In experiments on unstrained CaO (Fm-3m), the highest zone-centre phonon is 311 cm⁻¹. DFT (PBEsol) gives lime (calcium oxide) (uniaxial [001] strain of +1.5%) (remark: without LO-TO splitting) a highest-frequency Γ mode without LO–TO splitting of 283 1/cm.
PET-OMat-S (machine-learned potential) gives Al2Ta3Ti3 (R32) (remark: without LO-TO splitting) a highest-frequency Γ mode without LO–TO splitting of 299 1/cm.
DFT (PBEsol) predicts that tetragonal yttrium dicarbide (I4/mmm) (uniaxial [001] strain of -1%) (remark: without LO-TO splitting) has a highest-frequency Γ mode without LO–TO splitting of 1666 1/cm.
SevenNet-l3i5 (machine-learned potential) predicts that VZrC (R3m) (remark: without LO-TO splitting) has a highest-frequency Γ mode without LO–TO splitting of 603 1/cm.
r2SCAN meta-GGA predicts that Sn2CuAg (P-3m1) (remark: without LO-TO splitting) has a highest-frequency Γ mode without LO–TO splitting of 191 1/cm.
DFT (PBEsol) gives ordered Cd0.5Zn0.5O (P-4m2) (remark: without LO-TO splitting) a highest-frequency Γ mode without LO–TO splitting of 503 1/cm.
DFT (PBEsol) predicts that B3N2As (I-4m2) (remark: without LO-TO splitting) has a highest-frequency Γ mode without LO–TO splitting of 991 1/cm.
In experiments on CuInS2 (I-42d), the highest zone-centre phonon is 328 cm⁻¹ (infrared spectroscopy). PET-OMAD-S (machine-learned potential) predicts that copper indium sulfide (CuInS2) (R-3m) (remark: without LO-TO splitting) has a highest-frequency Γ mode without LO–TO splitting of 426 1/cm.
DFT (PBEsol) gives ordered Cd0.5Zn0.5S (P-4m2) (remark: without LO-TO splitting) a highest-frequency Γ mode without LO–TO splitting of 307 1/cm.
DFT (PBEsol) predicts that Ga2Al2Ca (P-3m1) (remark: without LO-TO splitting) has a highest-frequency Γ mode without LO–TO splitting of 264 1/cm.
DFT (PBEsol) gives AgPdAuIn (P3m1) (remark: without LO-TO splitting) a highest-frequency Γ mode without LO–TO splitting of 193 1/cm.
DFT-LDA predicts that NiCuAl (P3m1) (remark: without LO-TO splitting) has a highest-frequency Γ mode without LO–TO splitting of 362 1/cm.
DFT (PBEsol) predicts that Ge5Si (P3m1) (under biaxial strain of +2.25% in the (11-20) plane) (remark: without LO-TO splitting) has a highest-frequency Γ mode without LO–TO splitting of 376 1/cm.
Experimentally, SrO (Fm-3m) has a highest zone-centre phonon of 224 cm⁻¹. DFT (PBE) gives rock-salt SrO (Fm-3m) (remark: without LO-TO splitting) a highest-frequency Γ mode without LO–TO splitting of 191 1/cm.
DFT (PBEsol) predicts that diyttrium carbide (Y2C) (R-3m) (uniaxial [0001] strain of -1.5%) (remark: without LO-TO splitting) has a highest-frequency Γ mode without LO–TO splitting of 394 1/cm.
r2SCAN meta-GGA predicts that PtCu (P-6m2) (remark: without LO-TO splitting) has a highest-frequency Γ mode without LO–TO splitting of 235 1/cm.
r2SCAN meta-GGA predicts that Al3CuCo (P3m1) (remark: without LO-TO splitting) has a highest-frequency Γ mode without LO–TO splitting of 390 1/cm.
DFT (PBEsol) gives ordered Ta0.5Nb0.5C (P-3m1) (remark: without LO-TO splitting) a highest-frequency Γ mode without LO–TO splitting of 622 1/cm.
DFT (PBEsol) predicts that NaNCO (R3m) (under biaxial strain of +1.5% in the (0001) plane) (remark: without LO-TO splitting) has a highest-frequency Γ mode without LO–TO splitting of 2260 1/cm.
PET-OMAD-S (machine-learned potential) predicts that hcp Ag (P63/mmc) (started as hcp) (remark: without LO-TO splitting) has a highest-frequency Γ mode without LO–TO splitting of 171 1/cm.
MACE-MPA-0 (machine-learned potential) predicts that L1₂-ordered AgPt3 (remark: without LO-TO splitting) has a highest-frequency Γ mode without LO–TO splitting of 177 1/cm.
r2SCAN meta-GGA predicts that Al3NiPtRh (P4mm) (remark: without LO-TO splitting) has a highest-frequency Γ mode without LO–TO splitting of 376 1/cm.
DFT (PBEsol) predicts that TaNbSi4 (P4/mmm) (remark: without LO-TO splitting) has a highest-frequency Γ mode without LO–TO splitting of 339 1/cm.
DFT (PBEsol) gives ordered CdS0.5Te0.5 (R-3m) (remark: without LO-TO splitting) a highest-frequency Γ mode without LO–TO splitting of 191 1/cm.
Measurements on unstrained BN (zinc blende (cubic), F-43m) find a highest zone-centre phonon of 1056 cm⁻¹ (Raman scattering). DFT (PBEsol) predicts that boron nitride (BN) (F-43m) (uniaxial [110] strain of +1.2%) (remark: without LO-TO splitting) has a highest-frequency Γ mode without LO–TO splitting of 1053 1/cm.
Experiment gives PbS (Fm-3m) a highest zone-centre phonon of 65 cm⁻¹ (at 300 K). DFT (PBEsol) gives galena (lead sulfide) (remark: without LO-TO splitting) a highest-frequency Γ mode without LO–TO splitting of 75 1/cm.
Measurements on BaSnO3 (Pm-3m) find a highest zone-centre phonon of 723 cm⁻¹ (cubic perovskite, single crystal, LO3 mode, flux-grown, far-IR spectroscopy). DFT (PBE) gives cubic barium stannate (remark: without LO-TO splitting) a highest-frequency Γ mode without LO–TO splitting of 581 1/cm.
Measurements on C (diamond, Fd-3m) at ambient pressure find a highest zone-centre phonon of 1332 cm⁻¹ (single crystal, T2g, Raman). DFT (PBEsol) predicts that carbon (C) (Fd-3m) (at 6 gigapascals) (remark: without LO-TO splitting) has a highest-frequency Γ mode without LO–TO splitting of 1323 1/cm.
r2SCAN meta-GGA gives InCu2Sb (P-6m2) (remark: without LO-TO splitting) a highest-frequency Γ mode without LO–TO splitting of 227 1/cm.
DFT (PBEsol) gives niobium monoxide (NbO) (Pm-3m) (remark: without LO-TO splitting) a highest-frequency Γ mode without LO–TO splitting of 509 1/cm.
PET-OMAD-S (machine-learned potential) gives Zn2Na (Fd-3m) (remark: without LO-TO splitting) a highest-frequency Γ mode without LO–TO splitting of 212 1/cm.
As measured, CuCaO2 (infinite-layer, P4/mmm) has a highest zone-centre phonon of 573 cm⁻¹ (film, 300 K, infrared reflectivity). PET-OMAD-S (machine-learned potential) predicts that CuCaO2 (P4/mmm) (remark: without LO-TO splitting) has a highest-frequency Γ mode without LO–TO splitting of 587 1/cm.